| formula | space group | case | experiment | theory | remark | result |
|---|---|---|---|---|---|---|
| CoNiAgCu | Pmm2 | - | - | GGA-PBEsol | - | bulk modulus B0 173 GPa |
| Ta2VSiC4 | P3m1 | - | - | GGA-PBEsol | - | formation energy from the elements 0.09 eV/atom |
| HfSc3Co2 | Fmm2 | - | - | PBEsol+DMFT | - | largest screened d-shell local moment in the paramagnetic phase 0.049 μB; max. d-shell μ_inst 1.413 μB; mass enhancement m*/m 1.053 |
| Ag2GeSeTe2 | Cmc21 | - | - | r²SCAN | without LO-TO splitting | ω_max(Γ) 239 1/cm |
| V2Tl | I4/mmm | - | - | MACE-MPA-0 (machine-learned potential) | - | formation energy from the elements 0.28 eV/atom |
| BaAg2SiTe4 | I222 | - | - | GGA-PBEsol | - | Voigt–Reuss–Hill shear modulus 10.18 GPa; aggregate Young's modulus Y (VRH) 27.55 GPa; Poisson's ratio from the Hill-averaged bulk and shear moduli 0.353; vL (polycrystal) 2.720 km/s; polycrystalline shear wave velocity 1.295 km/s; elastic-constant Debye temperature TD 138.8 K |
| TiNi2Si2 | I4/mmm | - | - | rev-vdW-DF2+SOC | - | calculated bandgap 0.00 eV |
| Ti5W3 | Cmmm | - | - | r²SCAN | - | density of states N(E) averaged over approximately EF ± 0.2 eV 1.143 states/eV per atom |
| CdHg2Be2Te5 | R3m | - | - | PET-OMAD-S (machine-learned potential) | - | Voigt–Reuss–Hill shear modulus 16.47 GPa; aggregate Young's modulus Y (VRH) 44.07 GPa; elastic stiffness c11 62.01 GPa; elastic stiffness c12 30.99 GPa; elastic stiffness c13 33.02 GPa; elastic stiffness c33 97.57 GPa |
| TaPtAl | F-43m | [110] axis strained uniaxially by -3.6% | - | EAM (force field) | - | ΔE vs. the undeformed cell -18.22 meV atom⁻¹; longitudinal stress in uniaxial tension (+) or compression (−) 4.865 GPa |
| VNbMo6 | Amm2 | - | - | SOGGA | - | calculated bandgap 0.00 eV |
| TiN | P63/mmc | relaxed from the NiAs structure type | - | MEAM (force field) | - | relative energy (rocksalt phase = 0) 90.58 meV atom⁻¹ |
| Heusler ScPd2Sn | - | - | - | SCAN+rVV10 | - | density of states N(E) averaged over approximately EF ± 0.2 eV 0.429 states/eV per atom; Fermi velocity averaged over the Fermi surface 5.508 10⁵ m/s |
| Mg2GeSiN4 | I-4 | - | - | GGA-PBEsol | - | formation energy from the elements -0.98 eV/atom |
| SrZn2GaGe | I4mm | - | - | PBEsol+D3(BJ) | - | mean atomic volume 18.8 Å³ per atom |
| MgHgZnCdTe4 | Cm | - | - | GGA-PBEsol | - | vL (polycrystal) 3.220 km/s; polycrystalline shear wave velocity 1.575 km/s; elastic-constant Debye temperature TD 165.2 K |
| BaRuAs | P4/nmm | - | - | r²SCAN | - | unit-cell edge length a 4.199 Å; lattice parameter c 9.935 Å; crystal density 5.941 g/cm³; average nearest-neighbor distance 2.748 Å; shortest Ru–neighbor distance in the first coordination shell 2.439 Å; longest Ru–X distance (X = first-shell neighbor) 2.439 Å |
| SrCaZr2N4 | P4mm | in the SrCaTi2N4 lattice | - | r2SCAN0 | - | calculated Eg (direct) 3.175 eV |
| CdPbGeO4 | Pmc21 | biaxially strained by +0.8% in the (100) plane | - | MN15-L | - | density of states N(E) averaged over approximately EF ± 0.4 eV 0.095 states/eV per atom |
| Sc2Pd4ZnGa | P4/mmm | - | - | MACE-MPA-0 (machine-learned potential) | - | elastic stiffness c11 175.0 GPa; elastic stiffness c12 60.89 GPa; elastic stiffness c13 111.9 GPa; elastic stiffness c33 121.2 GPa; elastic stiffness c44 52.45 GPa |
| Zr2TaNbGe2 | Immm | -3% biaxial strain in the (001) plane | - | HISS | - | calculated bandgap 0.00 eV |
| Al3PBiSb | P3m1 | - | - | PBE0 | - | calculated Eg (direct) 1.117 eV |
| Nb5V2 | R-3m | - | - | r2SCAN+rVV10 | - | density of states N(E) averaged over approximately EF ± 0.2 eV 1.448 states/eV per atom |
| TlAsSe2 | R3m | - | TlAsSe2 (P21/c): volume 27.29 Å³/atom (293 K, diffraction) | HSE | - | mean atomic volume 26.0 Å³ per atom |